{"compound": "Zr3Te2S2Br4", "space_group": "P2/m", "method": "HSE06 with spin-orbit coupling", "band gap with spin-orbit coupling in HSE06 [eV]": 0.38, "spin splitting at the valence edge in HSE06 [meV]": 0.000, "Rashba coefficient of the valence edge in HSE06 [eV Å]": 0.00, "spin splitting at the conduction edge in HSE06 [meV]": 0.000, "Rashba coefficient of the conduction edge in HSE06 [eV Å]": 0.00, "valley splitting of the valence edge in HSE06 [meV]": 0.000}
{"compound": "Pb2SeS", "space_group": "R-3m", "measured": "PbS0.5Se0.5 (alloy, Fm-3m): band gap 0.33 eV (300 K)", "method": "HSE06 with spin-orbit coupling", "band gap with spin-orbit coupling in HSE06 [eV]": 0.22, "spin splitting at the valence edge in HSE06 [meV]": 0.000, "Rashba coefficient of the valence edge in HSE06 [eV Å]": 0.00, "spin splitting at the conduction edge in HSE06 [meV]": 0.000, "Rashba coefficient of the conduction edge in HSE06 [eV Å]": 0.00, "valley splitting of the valence edge in HSE06 [meV]": 0.000}
{"compound": "Ca2Ge2ICl5", "space_group": "P3m1", "method": "HSE06 with spin-orbit coupling", "band gap with spin-orbit coupling in HSE06 [eV]": 0.43, "spin splitting at the valence edge in HSE06 [meV]": 0.000, "Rashba coefficient of the valence edge in HSE06 [eV Å]": 0.00, "spin splitting at the conduction edge in HSE06 [meV]": 0.000, "Rashba coefficient of the conduction edge in HSE06 [eV Å]": 0.26, "share of the conduction edge's spins on one axis in HSE06 [%]": 50}
{"compound": "Bi2PbSe4", "space_group": "R-3m", "measured": "band gap 0.32 eV", "method": "HSE06 with spin-orbit coupling", "band gap with spin-orbit coupling in HSE06 [eV]": 0.22, "spin splitting at the valence edge in HSE06 [meV]": 0.000, "Rashba coefficient of the valence edge in HSE06 [eV Å]": 0.00, "spin splitting at the conduction edge in HSE06 [meV]": 0.000, "Rashba coefficient of the conduction edge in HSE06 [eV Å]": 0.00, "valley splitting of the valence edge in HSE06 [meV]": 0.000}
{"compound": "TaKS3", "space_group": "P21", "method": "HSE06 with spin-orbit coupling", "band gap with spin-orbit coupling in HSE06 [eV]": 0.86, "spin splitting at the valence edge in HSE06 [meV]": 0.000, "Rashba coefficient of the valence edge in HSE06 [eV Å]": 0.03, "spin splitting at the conduction edge in HSE06 [meV]": 13, "Rashba coefficient of the conduction edge in HSE06 [eV Å]": 0.22, "share of the conduction edge's spins on one axis in HSE06 [%]": 93}
{"compound": "ZnLi2SiSe4", "space_group": "Pc", "method": "HSE06 with spin-orbit coupling", "band gap with spin-orbit coupling in HSE06 [eV]": 3.68, "spin splitting at the valence edge in HSE06 [meV]": 1, "Rashba coefficient of the valence edge in HSE06 [eV Å]": 0.10, "share of the valence edge's spins on one axis in HSE06 [%]": 100, "overall share of the valence edge's spins on one axis in HSE06 [%]": 100, "spin splitting at the conduction edge in HSE06 [meV]": 10}
{"compound": "AlZnAsTe", "space_group": "Pmn21", "method": "HSE06 with spin-orbit coupling", "band gap with spin-orbit coupling in HSE06 [eV]": 2.03, "split-off energy of the valence edge in HSE06 [eV]": 0.660, "spin splitting at the valence edge in HSE06 [meV]": 1, "Rashba coefficient of the valence edge in HSE06 [eV Å]": 0.17, "share of the valence edge's spins on one axis in HSE06 [%]": 100, "overall share of the valence edge's spins on one axis in HSE06 [%]": 100}
{"compound": "CuLi2Sb", "space_group": "F-43m", "method": "HSE06 with spin-orbit coupling", "band gap with spin-orbit coupling in HSE06 [eV]": 0.75, "split-off energy of the valence edge in HSE06 [eV]": 0.616, "spin splitting at the valence edge in HSE06 [meV]": 0.000, "spin splitting at the conduction edge in HSE06 [meV]": 0.000, "Rashba coefficient of the conduction edge in HSE06 [eV Å]": 0.03, "valley splitting of the valence edge in HSE06 [meV]": 0.000}
{"compound": "cesium hexaiodotellurate(IV)", "space_group": "Fm-3m", "measured": "band gap 1.5 eV (powder, 300 K, UV-vis absorption)", "method": "HSE06 with spin-orbit coupling", "band gap with spin-orbit coupling in HSE06 [eV]": 1.73, "spin splitting at the valence edge in HSE06 [meV]": 0.000, "Rashba coefficient of the valence edge in HSE06 [eV Å]": 0.00, "spin splitting at the conduction edge in HSE06 [meV]": 0.000, "Rashba coefficient of the conduction edge in HSE06 [eV Å]": 0.00, "valley splitting of the valence edge in HSE06 [meV]": 0.000}
{"compound": "SnI2F2", "space_group": "Cmce", "method": "HSE06 with spin-orbit coupling", "band gap with spin-orbit coupling in HSE06 [eV]": 1.03, "spin splitting at the valence edge in HSE06 [meV]": 0.000, "Rashba coefficient of the valence edge in HSE06 [eV Å]": 0.00, "spin splitting at the conduction edge in HSE06 [meV]": 0.000, "Rashba coefficient of the conduction edge in HSE06 [eV Å]": 0.00, "valley splitting of the valence edge in HSE06 [meV]": 0.000}